Simulation summary

Q: What does PET-MAD-S 1.6 (machine-learned potential) give for aluminium fluoride (AlF3) (space group R-3m)?
A: The bulk modulus B0 is 129 GPa.
Measurements on AlF3 (R-3c) find a bulk modulus of 53.06 GPa (powder, 295 K, diamond-anvil X-ray diffraction).

Task: estimate the DFT (PBE) result for AlCuTi2 (space group Pmmm).
Answer: bulk modulus B0 117 GPa

Q: What does DFT (r2SCAN) give for SnSi3 (space group Fmm2)?
A: The bulk modulus B0 is 72 GPa.

Task: estimate the DFT (PBEsol) result for Si2CSn (space group I-42d).
Answer: bulk modulus B0 114 GPa

Q: What does SevenNet-l3i5 (machine-learned potential) give for MnHf5As4 (space group C2/m)?
A: The bulk modulus B0 is 126 GPa.

Task: estimate the PET-OMat-S (machine-learned potential) result for Al4P2NAs (space group Pm).
Answer: bulk modulus B0 86 GPa

Q: What does PET-OMat-S (machine-learned potential) give for SnPbGe2Si20 (space group P1)?
A: The bulk modulus B0 is 76 GPa.

Q: What does PET-OMAD-S (machine-learned potential) give for Zn5AuAgMg5 (space group Pm)?
A: The bulk modulus B0 is 56 GPa.